Computed values

[HISS] rhombohedral perovskite LaAlO3, under biaxial strain of -1.5% in the (0001) plane: calculated smallest direct gap = 5.964 eV; vs expt.: unstrained LaAlO3 (perovskite, R-3c): band gap = 5.6 eV
[r2SCAN meta-GGA] ZnCdSSe [Cm], pressure: 0.5 GPa: calculated band gap = 1.61 eV; vs expt.: Cd0.5Zn0.5S0.5Se0.5 (wurtzite, P63mc): band gap = 2.45 eV (film, 300 K, optical transmission)